Simulation summary

| formula | space group | case | method | remark | result | measured |
|---|---|---|---|---|---|---|
| NaLiS3 | Cmc21 | - | DFT (PBEsol) | - | cell volume per atom 20 Å3/atom | - |
| Cu₄KS₃ | P4/mmm, #123 | substitutional I on the S site (4-fold site), 1 of 12 replaced | DFT (PBEsol) | - | ΔE_sub 0.1 eV | - |
| zinc-blende CdTe | - | - | DFT-LDA | - | a-axis lattice constant 6.422 Å; calculated density 6.018 g/cc; nearest-neighbor distance averaged over all atoms 2.781 Å; average distance from Te to its 4 nearest neighbors 2.781 Å | a = 6.5 Å (sphalerite), density 5.85 g/cm³ (polycrystal, hot-pressed) |
| anti-CdCl2-type Cs2O | R-3m | (11-20) surface, 14.4 Å film | DFT (r2SCAN) | - | valence band maximum below the vacuum level 2.1 eV | - |
| TiZrNiCoO₆ | R3, #146 | - | DFT-LDA | doubtful: it includes the strain energy of another functional's geometry | heat of formation -2.4 eV atom⁻¹ | - |
| cotunnite-type SnCl₂ | - | substitutional Al on the Sn site, 25% Al doping | rev-vdW-DF2 | - | total spin moment per cell 1 Bohr magnetons; max. atomic spin moment ms 0.240 Bohr magnetons | - |
| rutile WO₂(100) surface | P4₂/mnm, #136 | 5.0 Å thick film | DFT (PBE) | - | workfunction 6.2 eV | WO2 (P21/c): work function 4.95 eV |
| HfTi4Se10 | P-3m1 | Sb substituting for Se (site 4 of 5), 3.33% Sb | PBE+D3(BJ) | - | DOS within ~0.4 eV of EF 0.364 states/eV per atom | - |
| ordered Ga₀.₂Al₀.₈P | R3m, #160 | - | DFT (PBE) | - | calculated VBM–CBM gap 1.6 eV | - |
| PbSbS₂Br(100) surface | C2/m, #12 | 20.5 Å thick film | DFT (r2SCAN) | - | specific surface energy 0.2 J m⁻² | - |
| Hf2Mn | Fd-3m | Co substituting for Mn, 1 in 8 | DFT (PBEsol) | - | DOS within ~0.4 eV of EF 0.910 states/eV per atom | - |
| δ-SnAu | - | - | DFT (PBE) | - | DOS within ~0.2 eV of EF 0.315 states/eV per atom; avg. Fermi velocity vF 11.42 10⁵ m/s | - |
| NaRbH₂O₂ | Pm, #6 | substitutional P on the O site (5-fold site), (001) biaxial strain ε∥ = +1% (ordered-cell indexing), 1 of 12 sublattice sites | DFT (PBE) | - | total spin moment per cell 1 Bohr magnetons | - |
| Li2In2Ta3NbN8 | C222 | - | DFT (PBE) | - | cell volume per atom 11 Å3/atom | - |
| ordered Ge₀.₅Si₀.₅O₂(001) surface | P2₁/c, #14 | 9.4 Å thick film | HSE06@PBE | - | valence band maximum below the vacuum level 8.5 eV | - |
| BiCe₂O₂ | I4/mmm, #139 | - | DFT (PBE) | - | total magnetic moment per atom 0.4 Bohr magnetons per atom | - |
| MgGeN₂ | R-3m, #166 | neutral vacant N site, 28-atom cell, chemical potentials of the pure elements | PET-MAD-S 1.6 (machine-learned potential) | - | defect formation enthalpy ΔHf 3.5 eV | - |
| α-cristobalite SiO2 | P43212 | - | Tersoff (force field) | - | cell volume per atom 15 Å3/atom | volume 14.35 Å³/atom (diffraction) |
| chalcopyrite InCuSe₂(110) surface | - | 6.2 Å thick film | AM05 | doubtful: it includes the strain energy of another functional's geometry | specific surface energy 0.4 J m⁻² | - |
| GaInAsSb | P3m1, #156 | neutral antisite Sb on the Ga sublattice, 36-atom cell, chemical potentials of the pure elements | DFT (r2SCAN) | doubtful: it includes the strain energy of another functional's geometry | defect formation enthalpy ΔHf 2.1 eV | - |
| SnS(010) surface | Pnma, #62 | 8.1 Å thick film | DFT (PBE) | - | valence band maximum below the vacuum level 5.1 eV | SnS (Pnma): ionisation energy 4.71 eV (single crystal, 300 K, XPS) |
| L21 InCo₂Fe(110) surface | - | 8.3 Å thick film | DFT (PBE) | doubtful: it includes the strain energy of another functional's geometry | specific surface energy 1.8 J m⁻² | - |
| ordered Ga₀.₈Al₀.₂As | Cm, #8 | - | DFT (PBE) | - | a-axis lattice constant 7.024 Å; lattice constant b 4.074 Å; unit-cell edge length c 16.71 Å; nearest-neighbor distance averaged over all atoms 2.483 Å; average distance from Ga to its 4 nearest neighbors 2.488 Å | - |
| SnSb₂Te₄ | - | two-dimensional structure | optB88-vdW | - | electron affinity (EA) 4.4 eV | - |
| NbZr₂CN₂(010) surface | Imm2, #44 | 9.1 Å thick film | r2SCAN+rVV10 | doubtful: it includes the strain energy of another functional's geometry | specific surface energy 1.8 J m⁻² | - |
| ordered WSe₀.₅Te₁.₅ | P3m1, #156 | substitutional Bi on the Te site (site 3 of 3), 1 of 12 replaced | PET-OMat-S (machine-learned potential) | doubtful: it includes the strain energy of another functional's geometry | ΔE_sub 1.3 eV | - |
| GaAl2As3 | I-4m2 | (100) surface, 8.0 Å film | DFT (PBEsol) | - | specific surface energy 0.8 J m⁻² | - |
| Al₄CuPt | R-3m, #166 | - | LAK | - | DOS within ~0.4 eV of EF 0.329 states/eV per atom | - |
| SnGeSi14 | P-4m2 | - | DFT (r2SCAN) | - | calculated width of the largest electronic gap close to EF 0.512 eV; calculated energy of the lowest unoccupied state relative to the highest occupied state 0.512 eV | - |
| In₃NAsSb(11-20) surface | P3m1, #156 | 8.3 Å thick film | DFT (PBEsol) | - | valence band maximum below the vacuum level 4.8 eV | - |
| Al₂InPAs₂ | Imm2, #44 | - | HSE06@PBE | - | calculated VBM–CBM gap 1.8 eV | - |
| wurtzite InSb(11-20) surface | P6₃mc, #186 | 9.4 Å thick film | MS2 | - | electron affinity (EA) 3.8 eV | InSb (cubic, F-43m): electron affinity 4.59 eV |